DFT results

rhombohedral Na3AgO in No. 166
functional: DFT-PBEsol
lattice parameter a: 6.503 Å
unit-cell parameter c: 7.960 Å

triclinic Ga3Al3P5As in No. 1, Al-site Sn (next to 2 As and 2 P), 1 out of 6
functional: DFT-r2SCAN
remark: doubtful: it includes the strain energy of another functional's geometry
energy of substitution: 2.39 eV

CuPt-ordered Ga2PAs (11-20) surface in No. 160, 5.9 Å thick layer
functional: PBE+D3(BJ)
calculated bandgap energy: 0.36 eV
experiment: bulk Ga2PAs (alloy, F-43m): band gap 2.0 eV (300 K)

B2 ruthenium monosilicide, Si-site As, 1 out of 16
functional: DFT-PBE
remark: doubtful: it includes the strain energy of another functional's geometry
energy of substitution: 1.58 eV

trigonal TiTaN2 (10-10) surface in No. 164, 7.6 Å thick layer
functional: DFT-PBEsol
remark: doubtful: it includes the strain energy of another functional's geometry
surface energy per unit area: 2.13 J/m²

monoclinic HfSSe in No. 12, two-dimensional crystal, 1 ML
functional: PBE+D3(BJ)
calculated bandgap energy: 0.57 eV

trigonal MgHgZnS3 (11-20) surface in No. 156, 7.9 Å thick layer
functional: DFT-PBEsol
EA: 4.20 eV

fcc elemental silver (001) surface, 12.2 Å thick layer
functional: rVV10
workfunction: 4.55 eV
experiment: work function 4.64 eV (fcc, single crystal, (001) face)

AuCuSnBi in P3m1, (11-20) surface, 6.5 Å film
functional: DFT-r2SCAN
electronic DOS in a window of about ±0.2 eV centered on the Fermi energy: 0.523 states/eV per atom

MoNbO4 in P-421m
functional: DFT (LDA)
density: 6.318 g cm⁻³
avg. NN distance r_NN: 1.974 Å
lattice parameter a: 4.867 Å
unit-cell parameter c: 5.612 Å
average distance from Nb to its 6 nearest neighbors: 2.039 Å

tetragonal AGS, neutral missing Ga atom, supercell of 32 atoms
functional: DFT-PBE
average displacement of first-nearest-neighbor atoms away from the defect site: -0.029 Å
largest displacement of a host atom: 0.234 Å

orthorhombic MgZnO2 in No. 59
functional: DFT-PBEsol
cell volume per atom: 9.5 Å³ per atom